Computed values

| Crystal | Space group | Case | Method | Remark | Result | experiment |
|---|---|---|---|---|---|---|
| α-silver gallium oxide | R-3m | - | HSE06 with spin-orbit coupling where it matters, at 300 K | - | density of states effective mass for electrons m_de with the HSE06 hybrid functional 0.38 m_0 | - |
| BaSrDy4O8 | Pmc2_1 | - | r2SCAN | 4f moments left out | net spin moment 0.00 μ_B/atom | - |
| Sc6Ni2N | P21/c | (010) surface, no spin | r2SCAN | - | electron work function 2.79 eV | - |
| η-manganese(II) nitride | - | - | phonons alone in PBEsol, with the spins held in order, at 300 K | relaxed again to a volume 13% smaller than its try's | mean free path of conduction electrons at 300 K limited by lattice vibrations alone 2.3 nm; electron-phonon resistivity ρ_e-ph at T = 300 K 62.27 μΩ-cm | - |
| cubic antiperovskite potassium auride oxide | - | - | Boltzmann equation in r²SCAN | - | mean phonon Γ/ω at 300 K (r2SCAN BTE) 24.19 % | - |
| TlBH4 | F-43m | - | r²SCAN0 | - | high-frequency dielectric constant ε_∞ 3.29; frequency of the lowest Γ-point optical mode 115 cm^-1; ω_max(Γ) with LO–TO splitting 2384 cm^-1 | - |
| Mg2HgZnS4 | I-42m | - | r2SCAN | - | formation energy -1.12 eV atom⁻¹ | - |
| (11-22)-oriented YbMg2Bi2 surface | P-3m1 | - | r2SCAN | - | specific surface energy 0.89 J/m^2 | - |
| Cu2GaAlTe4 | I-4 | - | HSE06 | - | calculated minimum direct band gap 1.66 eV | Cu2GaAlTe4 (alloy, I-42d): band gap 1.45 eV (nanostructure) |
| Mg2Zr5O12 | P-1 | - | r²SCAN+rVV10 | - | average volume per atom 11.6 Å³/atom | - |
| AgInTeSe | Cc | - | phonons at Γ and the response to a field (r²SCAN+rVV10) | - | total (electronic + ionic) dielectric constant passed to AMSET 11.9; polar phonon effective energy ħω_eff 21 meV | - |
| (010)-oriented Zr2RuGa3 surface | Cm | - | r2SCAN | - | electron work function 4.09 eV | - |
| In2Ga4O9 | C2/m | temperature: 900, bands: hse06, carriers: electrons, doping: 19 | phonons at Γ and the response to a field (r²SCAN) | - | total (electronic + ionic) dielectric constant passed to AMSET 10.5; polar phonon effective energy ħω_eff 66 meV | - |
| ordered ZnTe0.5S0.5 | I-42d | - | r2SCAN | - | bulk modulus B_0 62 GPa | - |
| Y2Ir2In | Immm | - | G₀W₀@r²SCAN | - | hot-electron lifetime at 2 eV (G0W0) 5.2 fs; λ_IMFP of electrons at an energy of 2 eV (G0W0) 2.0 nm; λ_IMFP of electrons at an energy of 5 eV (G0W0) 0.5 nm; G0W0 hole lifetime at 2 eV 5.8 fs; hot-hole inelastic mean free path λ_h at 2 eV from one-shot GW 1.5 nm | - |
| In4Sn3O12 | P-1 | - | r2SCAN | - | phononic thermal conductivity κ_ph parallel to the crystallographic a axis at 300 K from the BTE at the r2SCAN level 3.92 W/mK; b-axis lattice thermal conductivity at 300 K from the Boltzmann transport equation with r2SCAN 3.81 W/mK; lattice thermal conductivity κ_L in the c direction at 300 K from the phonon BTE with the r2SCAN functional 3.74 W/mK; phonon mean free path at 50% cumulative lattice thermal conductivity at 300 K (BTE, r2SCAN) 50.4 nm; isotropic average of the lattice thermal conductivity tensor at 300 K without isotopic disorder (phonon Boltzmann equation, r2SCAN meta-GGA) 3.95 W/mK; 4ph scattering rate Γ_4ph normalised by the total rate for heat-carrying modes at 300 K (BTE with r2SCAN force constants) 15.0 % | - |
| YRu3B2 | P6/mmm | - | PBEsol | - | net spin moment 0.00 μ_B/atom | - |
| Tb2MgS4 | Fd-3m | - | r2SCAN | - | formation energy -2.18 eV atom⁻¹ | - |
| anti-K2NiF4-type Ba4As2O | - | - | r2SCAN | - | average volume per atom 33.0 Å³/atom | - |
| Ti4TaC4 | I4/m | - | r2SCAN | - | formation energy -0.90 eV atom⁻¹ | - |
| PrNdCo4 | Pmmm | - | r2SCAN | - | theoretical density 7.56 g/cm³; formation energy ΔE_cp relative to the most competing phases 17 meV atom⁻¹; density of states at the Fermi energy 0.25 per eV per atom | - |
| Mn2Ni5Ge | P4/mmm | - | r2SCAN | - | theoretical density 8.52 g/cm³; formation energy ΔE_cp relative to the most competing phases 49 meV atom⁻¹; cohesive energy of the solid 4.42 eV atom⁻¹; density of states at the Fermi energy 0.61 per eV per atom | - |
| pyroxene SrMnGe2O6 | - | temperature: 300 | Boltzmann equation in PET-OMat, on a structure that the potential relaxed and DFT didn't | without scattering by spins | average phonon thermal conductivity at 300 K from Boltzmann transport with an ML potential 3.50 W/mK; lattice contribution to the thermal conductivity at 300 K, maximum over all directions (Boltzmann transport, machine-learnt potential) 4.17 W/mK; lattice contribution to the thermal conductivity at 300 K, minimized over direction (Boltzmann equation, ML interatomic potential) 3.08 W/mK; ratio of largest to smallest principal lattice thermal conductivity at 300 K from the phonon Boltzmann equation with a machine-learnt potential 1.35; orientation-averaged phonon thermal conductivity at 300 K excluding phonon-isotope scattering (BTE with MLIP force constants) 3.51 W/mK; phonon thermal conductivity along a at 300 K from the BTE with MLIP force constants 3.24 W/mK | - |
| Fe13Co3 | Pm-3m | - | r2SCAN | - | net spin moment 2.47 μ_B/atom | - |